Calculated properties

With DFT-PBEsol, we obtain for Cs1 Rb1 S4 Sn2 Sr1 (Cm) an atomic volume of 30 Å³ per atom.

With EAM (force field), we obtain for Co2Pt4Ni3 (C2/m) an atomic volume of 12 Å³ per atom.

Calculations on Hf4Zr2FeAs2 (Amm2) with PET-OMat-S (machine-learned potential) yield an atomic volume of 19 Å³ per atom.

With DFT-PBEsol, we obtain for C3 Ga1 Ge1 N1 Si2 (Pm) an atomic volume of 11 Å³ per atom.

Calculations on zirconium diselenide (ZrSe2) (Pca2_1) with DFT-r2SCAN yield an atomic volume of 23 Å³ per atom.

With rev-vdW-DF2, we obtain for orthorhombic antimony sulfide an atomic volume of 24 Å³ per atom. In the lab, it shows a volume of 24.37 Å³/atom (diffraction).

With r2SCAN+D3(BJ), we obtain for Bi2TeSeS (C2/m) an atomic volume of 30 Å³ per atom.

With DFT-PBEsol, we obtain for Mg1 Pb2 Se3 (P-3m1) an atomic volume of 26 Å³ per atom.